Simulation summary

Formula & Space group & Case & Theory & Remark & Result & experiment \\
\hline
monoclinic Ge2VO6 & C2/c & - & r²SCAN+U with independent particles and r²SCAN+U's gap & - & spread of the onset of absorption between polarisations 0.22 eV; electronic permittivity by independent particles 4.34; absorption coefficient at 589 nm 0.00 per μm; limiting solar efficiency of a film 50 nm thick 5.3 % & - \\
tetragonal Ca4Al6CrO16 & I-4 & - & DFT (r2SCAN) & - & bulk modulus 79 GPa & - \\
tetragonal Sr2Cu6P5 & I4/mmm & - & DFT (r2SCAN) & - & net magnetic moment 0.00 μB per atom & - \\
BiAl(BO3)2 & R-3 & (10-17) surface & DFT (r2SCAN) & - & surface energy 0.75 J/m² & - \\
trigonal Mn2CrO6 & P-31m & - & DFT (r2SCAN) & - & formation energy -2.01 eV per atom & - \\
hexagonal AlRhO3 & P6_3/mmc & - & DFT (r2SCAN) & - & volume 9.9 Å³ per atom & - \\
orthorhombic Cu2NiO3 & Pmmn & - & Boltzmann equation in r²SCAN+U & - & mean width of the phonons, as a share of their frequency, in r2SCAN+U at 300 K 1.6 % & - \\
o-lithium manganese(III) oxide & - & - & r²SCAN+U & - & net magnetic moment 0.00 μB per atom & - \\
orthorhombic vanadium monoxide & Pmmn & - & DFT (r2SCAN) & - & mean linear thermal expansion at 300 K in the full quasi-harmonic approximation by r2SCAN 8.4 10⁻⁶/K; share of the positive part of the expansion at 300 K that modes with a negative Grüneisen parameter cancel, by r2SCAN 1 % & - \\
tetragonal praseodymium orthovanadate & I4_1/amd & - & a fit to the RPA's screening (on r²SCAN's bands) & - & inverse range of the screening 1.33 Å⁻¹ & - \\
rhombohedral ScInTe3 & R3m & - & r²SCAN+rVV10 & - & net magnetic moment 0.00 μB per atom & - \\
Zn5Se4S & R3m & - & hybrid DFT (HSE06) & - & calculated band gap 2.40 eV & ZnS0.2Se0.8 (P63mc): band gap = 2.84 eV (nanostructure, UV-vis absorption edge) \\
matlockite-type barium chloride fluoride & - & - & hybrid DFT (HSE06) & - & volume 23.6 Å³ per atom & volume = 23.25 Å³/atom (diffraction) \\
tetragonal Ba3In2O6 & I4/mmm & (101) facet & DFT (r2SCAN) & - & surface energy 0.77 J/m² & - \\
monoclinic TlMn2Se4 & P2/m & - & DFT (r2SCAN) & without scattering by electrons or spins; metallic, and in good metals electrons carry most of the heat; the lattice part leaves out scattering by electrons, so may be too high & lattice thermal conductivity along a at 300 K by the Boltzmann equation in r2SCAN 1.08 W/(m K); lattice thermal conductivity along b at 300 K by the Boltzmann equation in r2SCAN 1.34 W/(m K); lattice thermal conductivity along c at 300 K by the Boltzmann equation in r2SCAN 0.26 W/(m K); mean lattice thermal conductivity with one isotope of each element at 300 K by the Boltzmann equation in r2SCAN 0.90 W/(m K); lattice thermal conductivity in its best direction at 300 K by the Boltzmann equation in r2SCAN 1.34 W/(m K) & - \\
hexagonal Zn(OH)Cl & P6_3mc & - & HSE06+D3 & - & formation energy -1.30 eV per atom & - \\
LiY2Al2O5S2 & Immm & - & DFT (r2SCAN) & the magnetic order is undecided & net magnetic moment 0.06 μB per atom & - \\
triclinic Sc(NH3)Br3 & P-1 & - & DFT (r2SCAN) & - & net magnetic moment 0.00 μB per atom & - \\
orthorhombic HoAlGe & Cmcm & (010) facet & r²SCAN+rVV10 & - & surface energy 1.56 J/m² & - \\
cubic MgRhBi & F-43m & - & r²SCAN+rVV10 & - & calculated band gap 0.00 eV & - \\
monoclinic Sr3In2P4 & C2/c & - & DFT (r2SCAN) & - & volume 27.3 Å³ per atom & - \\
orthorhombic Mg2(BO3)F & Pnma & - & Boltzmann equation in the hybrid HSE06 & - & share of the lattice thermal conductivity that is tunnelling between modes at 300 K by the Boltzmann equation in HSE06 9.56 %; ratio of the best direction's lattice thermal conductivity to the worst's at 300 K by the Boltzmann equation in HSE06 1.65; lattice thermal conductivity in its worst direction at 300 K by the Boltzmann equation in HSE06 6.61 W/(m K); mean width of the phonons, as a share of their frequency, at 300 K by the Boltzmann equation in HSE06 1.79 %; mean lattice thermal conductivity at 300 K by the Boltzmann equation in HSE06 8.30 W/(m K); mean lattice thermal conductivity in HSE06 at 300 K in grains of 20 nm 4.61 W/(m K) & - \\
rhombohedral Ir3S8 & R-3 & - & anisotropic Eliashberg theory in PBEsol & - & superconducting temperature by anisotropic Eliashberg theory 3.9 K & - \\
ZnAlSbTe & Pmn21 & - & hybrid DFT (HSE06) & - & calculated least direct gap 2.21 eV & - \\
Cs2KCuF6 & Fm-3m & - & r²SCAN+U & - & bulk modulus 41 GPa & - \\
monoclinic Li4BiInO6 & C2 & - & DD-RSH-CAM with spin-orbit coupling & - & calculated band gap 4.84 eV & - \\
YZr2Sn & Cmcm & - & r²SCAN, from the optical spectrum & - & plasma energy of the free electrons 1.90 eV & - \\
Mg4ZnO5 & C2/m & - & DFT (r2SCAN) & - & formation energy -2.69 eV per atom & - \\
perovskite Mn2CrSbO6 & - & - & r²SCAN+U & - & density 5.92 g/cm³; energy above competing phases 31 meV/atom & - \\
MgHgGe2P4 & I-4 & - & DFT (r2SCAN) & - & shear modulus 38 GPa; Young's modulus 97 GPa & - \\
tetragonal CuHg2AlSe4 & I-42m & - & r²SCAN+rVV10 & - & bulk modulus 62 GPa & - \\
monoclinic Ag2HgGeTe2S2 & C2 & - & DFT (r2SCAN) & - & bulk modulus 43 GPa & - \\